Calculated properties

Crystal, Symmetry, System, Functional, Remark, Result, measured
LaTiP2, R-3m, -, LAK, -, D(E) averaged from about 0.2 eV below to about 0.2 eV above E_F 0.537 states/eV per atom; average band velocity magnitude at E_F 4.251 10⁵ m/s, -
BaPdNiGa, R3m, -, r²SCAN, -, "D(E) averaged from about 0.2 eV below to about 0.2 eV above E_F 0.502 states/eV per atom; average band velocity magnitude at E_F 4.466 10⁵ m/s; Drude plasma energy ħω_p averaged over directions 4.214 eV; ħω_p,ab 4.980 eV; directionally averaged resistivity–mean free path product 14.95 10⁻¹⁶ Ω m²; ρ_0λ within the basal plane 10.97 10⁻¹⁶ Ω m²", -
CsIF6, R-3, -2% biaxial strain parallel to (10-10), r²SCAN, -, lattice parameter c 8.041 angstrom; mass density 4.225 g/cm3; mean NN distance 2.132 angstrom; d_min(F–first shell) 1.996 angstrom; longest F bond length in the first coordination shell 1.998 angstrom; strain perpendicular to the (10-10) plane 1.025 %, -
Ga3AlBP5, R3m, -, PET-MAD-S 1.6 (machine-learned potential), without LO-TO splitting, highest Γ-point phonon frequency 703 cm-1, -
Sc4Zr2Cr2ON, I4/mmm, -, PET-OMat-S (machine-learned potential), -, volume per atom 18 A^3/atom, -
MgCdSn2As4, I-4, -, HISS, -, electron effective mass 0.08 mₑ, -
ordered Sn0.5Ge0.5, P6_3mc, "ε_[0001] = -0.5%, uniaxial", GFN1-xTB (tight binding), -, E_strained − E_unstrained 0.180 meV atom⁻¹; uniaxial stress σ (positive in tension) -0.457 GPa, -
Cd2Zn2SeTe3, P3m1, -, r²SCAN, without LO-TO splitting, highest Γ-point phonon frequency 195 cm-1, -
Ta2O5, Cmmm, at 4.5 GPa, GGA-PBEsol, -, elastic Debye temperature θ_D 420.3 K, -
HfGe, Fm-3m, -, MS2, -, ΔH_f -0.6 eV atom⁻¹, -
Ta2SiGe, Cmmm, -, DFT-LDA, -, volume per atom 16 A^3/atom, -
Ca3W2As6, I4/mmm, -, PET-OMat-S (machine-learned potential), -, volume per atom 25 A^3/atom, -
AgAu4Sn, F-43m, -, r2SCAN+rVV10, -, D(E) averaged from about 0.4 eV below to about 0.4 eV above E_F 0.442 states/eV per atom, -
AuLiCu2, P4/mmm, -, HISS, -, calculated band gap 0.0 eV, -
cubic SrTiO3, Pm-3m, -, r²SCAN, -, volume per atom 12 A^3/atom, volume = 11.85 Å³/atom (diffraction)
CdZn3Se3Te, Pmm2, -1.2% uniaxial strain along [010], PET-OMat-S (machine-learned potential), -, frequency of the lowest Γ-point optical mode (negative values denote imaginary frequencies) 44.72 cm-1, -
TlGa3Al2P6, P3m1, -, r²SCAN, doubtful, average ε_∞ 9.230; polarization-averaged long-wavelength refractive index 3.038, -
Mg2Hg2Se3Te, P3m1, +1% biaxial strain parallel to (0001), SevenNet-l3i5+D3(BJ) (machine-learned potential), -, frequency of the lowest Γ-point optical mode (negative values denote imaginary frequencies) 18.23 cm-1, -
Ti2Ru5Ir, Amm2, -, HSE, -, D(E) averaged from about 0.2 eV below to about 0.2 eV above E_F 0.668 states/eV per atom, -
Y2ZnPt3, R-3m, -, HISS, -, frequency of the lowest Γ-point optical mode (negative values denote imaginary frequencies) 54.31 cm-1, -
Sr4BeCdP2As2, Pm, -, HSE, -, ΔH_f -0.9 eV atom⁻¹, -
CdPb5S2Se4, P1, -, GGA-PBEsol, -, elastic Debye temperature θ_D 197.2 K, -
Li2AuCl, Fm-3m, -, PET-OMat-S (machine-learned potential), doubtful: the cell is unstable against strain in DFT, stiffness matrix element C11 81.26 GPa; stiffness matrix element C12 6.13 GPa; stiffness matrix element C44 -7.67 GPa, -
Mg2CdZnS4, Amm2, -, r²SCAN, -, static k value 8, -
Tl4As3Bi, P-43m, -, r²SCAN, -, D(E) averaged from about 0.2 eV below to about 0.2 eV above E_F 0.101 states/eV per atom, -
CaMn2As2, P-3m1, +1% biaxial strain parallel to (0001), HSE, not the ground state; without LO-TO splitting, highest Γ-point phonon frequency 215 cm-1, -
Al4NAs2Sb, I-4, -, DFT-LDA, -, ΔH_f -0.5 eV atom⁻¹, -
ZrAgGa2, P4/mmm, "(001) biaxial strain, ε_∥ = +3%, ε_⊥ = 0", PET-OMAD-S (machine-learned potential), -, "E_strained − E_unstrained 20.30 meV atom⁻¹; average in-plane normal stress (+ tensile, − compressive) 5.873 GPa", -
CaPb4S5, Immm, -, GGA-PBEsol, doubtful, static k value 66, -
Cs2Sn2Br2Cl3I, Amm2, -, HSE, -, mass density 3.741 g/cm3; mean NN distance 2.939 angstrom; unit-cell parameter a 5.928 angstrom; cell length b 11.80 angstrom; lattice parameter c 11.37 angstrom; average distance from Cl to the nearest atom 2.617 angstrom, -
TaVMoP3, Cm, -, DFT-LDA, -, D(E) averaged from about 0.2 eV below to about 0.2 eV above E_F 0.460 states/eV per atom, -
Tl4IrO4, C2/m, -, r²SCAN, without LO-TO splitting, highest Γ-point phonon frequency 692 cm-1, -